rhombohedral TlGaF6 [R-3] by TM => mean electron mass 0.53 electron masses
rhombohedral Cd7STe6 [R3m], +0.5% biaxial strain parallel to (0001) by HSE06 hybrid DFT => calculated smallest direct gap 1.225 eV, energy relative to the unstrained cell 0.266 meV/atom, mean in-plane stress, positive in tension 0.372 GPa
hexagonal AlCo3U2 [P6_3/mmc] by optB86b-vdW (remark: doubtful: it includes the strain energy of another functional's geometry) => energy of formation -0.35 eV per atom
orthorhombic Cd2Mg2CsAs3 [Pmmm] by HSE12 => calculated smallest direct gap 1.558 eV
Pd3Te2 [Cmcm] by r2SCAN meta-GGA => density of states within about 0.2 eV of the Fermi level 0.557 states/eV per atom
In2Al4P5Sb [P3m1], +0.5% biaxial strain in the (10-10) plane by DFT (PBEsol) => volume 23.5 Å³ per atom
trigonal AgCu4Ir [P3m1], +1% [11-20] uniaxial strain by HISS => calculated band gap 0.00 eV
orthorhombic PbBrCl [Cmmm], using the CaBrCl cell parameters by r2SCAN meta-GGA => mean distance to the nearest neighbour 2.777 Å, mean distance from the Pb site to its 6 nearest neighbours 2.828 Å
rhombohedral BeMgLi2N2 [R3m] by HSEsol => calculated band gap 3.50 eV
CAl4Br6O [R3m] by DFT-LDA (remark: doubtful: it includes the strain energy of another functional's geometry) => energy of formation -0.81 eV per atom
Ga2TeSe [P63mc] by PET-MAD-S 1.6+D3(BJ) (machine-learned potential) => shear modulus (Hill average) 18.14 GPa, Young's modulus (Hill average) 45.10 GPa, elastic constant C11 84.56 GPa, elastic constant C12 21.58 GPa, elastic constant C13 10.04 GPa, elastic constant C33 36.41 GPa
tetragonal MgCaRb2As2 [P-4m2] by DFT (PBEsol) => shear modulus (Hill average) 14.56 GPa, Young's modulus (Hill average) 36.57 GPa, elastic constant C11 53.01 GPa, elastic constant C12 11.25 GPa, elastic constant C13 14.97 GPa
trigonal Hg3Pb3S2Te4 [P3m1] by DFT (PBEsol) => calculated band gap 0.00 eV
monoclinic Nb2CoSi2 [C2/m] by DFT (PBEsol) => energy of formation -0.75 eV per atom
tetragonal GaAlSr6O2 [P4/mmm], P4/mmm-type order, 67% pairs of dissimilar atoms by HISS => density of states within about 0.4 eV of the Fermi level 0.572 states/eV per atom
rhombohedral GaCdSbSe [R3m] by DFT (PBEsol) (remark: doubtful: the gap is so narrow that the bands may be inverted) => hole mass (harmonic mean over directions) 0.050 m_e
CaInI3 [Cmcm] by vdW-DF3-opt1 => volume 37.9 Å³ per atom
V2PdAu [P4/mmm] by HSE06 hybrid DFT => elastic Debye temperature 397.1 K
triclinic Li2Pt2La4In7Mg [P1], -1.5% biaxial strain parallel to (001) by BEEF-vdW => density of states within about 0.4 eV of the Fermi level 0.642 states/eV per atom
Y3Ir3Sn [Cmcm], on the lattice of Y3Co3Sn by DFT (PBEsol) => mean distance to the nearest neighbour 2.646 Å, mean distance from the Ir site to its first shell of neighbours 2.536 Å
AgSbS2 [Pnma], -0.5% biaxial strain in the (010) plane by HSE06 hybrid DFT => calculated smallest direct gap 1.973 eV, hole mass (harmonic mean over directions) 1.425 m_e, energy relative to the unstrained cell 0.287 meV/atom, mean in-plane stress, positive in tension -0.318 GPa [measured: unstrained AgSbS2 (miargyrite, monoclinic, Cc): band gap 1.72 eV (powder, diffuse reflectance spectroscopy)]
orthorhombic MoNb [Cmmm] by WC => density of states within about 0.2 eV of the Fermi level 0.630 states/eV per atom, mean Fermi velocity 7.511 10⁵ m/s
tetragonal Ga2ZnLiSc4 [P4/mmm] by r2SCAN meta-GGA => volume 18.9 Å³ per atom
rhombohedral CuK4RbAs2 [R-3m] by HSE06 hybrid DFT => calculated band gap 1.30 eV
tetragonal Co2Pt5Zr [I4/mmm], ferromagnetic (100) sheets with alternating magnetization by r2SCAN meta-GGA => volume 15.0 Å³ per atom
tetragonal InV2Ge [P4/mmm] by DFT (PBEsol) => density 7.667 g/cm³, mean distance to the nearest neighbour 2.523 Å, lattice constant a 3.249 Å, lattice constant c 5.938 Å, mean distance from the V site to its 12 nearest neighbours 2.837 Å
Ca2HfTiO6 [I4/m] by HSE06 hybrid DFT => volume 12.0 Å³ per atom
Bi4S3Te3 [Cm], -1.5% biaxial strain in the (0001) plane by DFT-LDA => mean electron mass 0.20 electron masses
orthorhombic In3B3N4As2 [Amm2] by HSE06+D3(BJ) => calculated band gap 0.00 eV
monoclinic AlSc3In2N6 [Pm] by HSE06 hybrid DFT (remark: doubtful: it includes the strain energy of another functional's geometry) => energy of formation -1.12 eV per atom
monoclinic C4H7BrINSe2 [Cc], using the C4H7BrINS2 cell parameters by HSE06 hybrid DFT => calculated smallest direct gap 3.425 eV
triclinic Ni2Cu4Au [P-1] by HSE06 hybrid DFT => density of states within about 0.2 eV of the Fermi level 0.296 states/eV per atom